Calculated properties

r²SCAN run on CdPb3Te4 (R-3m, No. 166), +1.2% biaxial strain in the (0001) plane finished: me* = 0.15 m_e
rev-vdW-DF2 run on Se6SnTe4Ti4 (P3m1, No. 156) finished: formation energy from the elements = -0.81 eV/atom
SevenNet-l3i5+D3(BJ) (machine-learned potential) run on O2RbSc (R-3m, No. 166) finished: volume = 14.7 Å³ per atom; vs measured: O2RbSc (P63/mmc): volume 14.63 Å³/atom (diffraction)
r²SCAN run on Nb5Ag2 (I4/mmm) finished: density of states N(E) averaged over approximately EF ± 0.2 eV = 0.828 states/eV per atom
HSE06 run on ordered Si0.5Ge0.1Sn0.4 (R3m, No. 160) (remark: doubtful) finished: theoretical energy band gap = 0.30 eV
r2SCAN+D3(BJ) run on bromine (Cmce, No. 64), at 2 GPa finished: me* = 2.67 m_e
rVV10 run on C5H13N3O3 (P-1, No. 2), +1% biaxial strain in the (001) plane (remark: doubtful: the cell isn't fully relaxed) finished: me* = 8.11 m_e
r²SCAN run on AlCNb2 MAX phase, +3.6% uniaxial strain along [11-20], other dimensions held finished: avg. NN distance rNN = 2.360 angstrom, minimum distance from C to its nearest neighbors = 2.182 angstrom, longest C bond length in the first coordination shell = 2.213 angstrom
optB88-vdW run on MoCu5 (P-62m), on the lattice of MoPd5 finished: density of states N(E) averaged over approximately EF ± 0.2 eV = 0.693 states/eV per atom
PBEsol run on Ge2Mn (I4/mmm, No. 139) finished: bulk modulus B0 = 150 GPa
r²SCAN run on NbTaZr (P3m1, No. 156) (remark: doubtful: two programs disagree under PBEsol) finished: refractive index n (λ = 589 nm) = 2.018
r2SCAN+D3(BJ) run on arsenic monoselenide (P21/c, No. 14), at 4 GPa finished: me* = 0.49 m_e